Computed values

[HSE06 hybrid DFT] Ba(XeF2)5(AsF6)2 (Fmmm): volume = 20 Å³/atom
[r2SCAN+rVV10] CaSnF6 (#148): net magnetic moment = 0.0 μB/atom
[r2SCAN meta-GGA] NaBF4 (#82): calculated band gap = 8.7 eV
[r2SCAN meta-GGA] HfCoInAl4 (P4/mmm): density = 6.54 g/cm³, energy above competing phases = 65 meV/atom, cohesive energy = 4.32 eV/atom, states at Fermi level = 0.31 per eV per atom
[r2SCAN+U] Mn2CrO6 (#14): formation energy = -1.9 eV/atom
[r2SCAN meta-GGA] K2AgCuO4 (#71): formation energy = -0.9 eV/atom
[r2SCANh] Cu4Au2O7 (#5): calculated band gap = 2.1 eV
[r2SCAN+rVV10] LiBeN (#14): volume = 8 Å³/atom; vs lab value: volume 8.58 Å³/atom (diffraction)
[r2SCAN+rVV10] CaPdCl4 (#113): calculated band gap = 0.7 eV
[r2SCAN meta-GGA] ScReOs2B2 (P-62m): formation energy = -0.5 eV/atom
[HSE06 hybrid DFT] Be2(BO3)(HF2) (#155): net magnetic moment = 0.0 μB/atom
[r2SCAN+rVV10] AgRhS2 (#166): volume = 19 Å³/atom
[r2SCAN meta-GGA] LiLaSnP2 (#36): density = 4.49 g/cm³, energy above competing phases = 76 meV/atom, cohesive energy = 4.01 eV/atom
[r2SCAN meta-GGA] ThFe2CAs (#63): density = 9.32 g/cm³, energy above competing phases = 189 meV/atom, cohesive energy = 5.60 eV/atom, states at Fermi level = 0.53 per eV per atom
[PET-MAD, harmonic, on a structure that the potential relaxed and DFT didn't] Ba2Ta4Se5S3 (Cm): lowest optical phonon at Γ (negative if imaginary) by a learned potential = 50 cm⁻¹, highest phonon at Γ without the LO shift by a learned potential = 366 cm⁻¹, lowest phonon among the waves that double the cell (negative if imaginary) by a learned potential = 20 cm⁻¹, most imaginary phonon (negative, or 0 if there is none) by a learned potential = 0 cm⁻¹, top of the phonon spectrum by a learned potential = 366 cm⁻¹, mean phonon frequency by a learned potential = 175 cm⁻¹
[r2SCAN+U] Suzuki phase Na6MnCl8: calculated band gap = 4.8 eV
[r2SCAN meta-GGA] ZrAuGa (F-43m): density = 9.67 g/cm³, energy above competing phases = 31 meV/atom, cohesive energy = 4.63 eV/atom
[rev-vdW-DF2] Cs2Se (#194): net magnetic moment = 0.0 μB/atom
[HSEsol] AgZn2GaS4 (#31): formation energy = -0.8 eV/atom
[r2SCAN meta-GGA] Ti3Mo2Si3 (#193): net magnetic moment = 0.0 μB/atom
[r2SCAN+rVV10] CsBa2Cl5 (#140): calculated band gap = 5.4 eV
[r2SCAN meta-GGA] 2H-BaNiO3 (P63/mmc): net magnetic moment = 0.0 μB/atom
[GGA-PBEsol] V3Co2N (#213): density = 7.48 g/cm³, states at Fermi level = 1.12 per eV per atom
[r2SCAN meta-GGA] BeTe (R3m): volume = 23 Å³/atom
[HSE06 hybrid DFT] hexagonal Na3Bi (#194): net magnetic moment = 0.0 μB/atom
[r2SCAN+U] MnO (#194): largest atomic moment = 4.09 μB, magnetisation = 0.00 T, lead of parallel spins over the best other order = -89.6 meV per magnetic atom; vs lab value: MnO (Fm-3m): ordered moment 4.79 μB (for Mn)
[r2SCAN meta-GGA] Pb2Cu5O8 (#44): volume = 14 Å³/atom
[r2SCAN meta-GGA] Cs2Sm4O7 (#155) (remark: 4f levels left out): calculated band gap = 2.6 eV
[r2SCAN+D3] NbNI (Pmmn): density = 5.89 g/cm³, energy above competing phases = 70 meV/atom, states at Fermi level = 0.26 per eV per atom
[r2SCAN meta-GGA] Li2FeO2 (R-3m): density = 3.13 g/cm³, cohesive energy = 4.35 eV/atom, states at Fermi level = 0.22 per eV per atom
[GGA-PBE] SmRu5 (#191): formation energy = 0.2 eV/atom
[r2SCAN+rVV10] KO3 (#140): largest atomic moment = 0.30 μB, magnetisation = 0.00 T, lead of parallel spins over the best other order = -2 meV per magnetic atom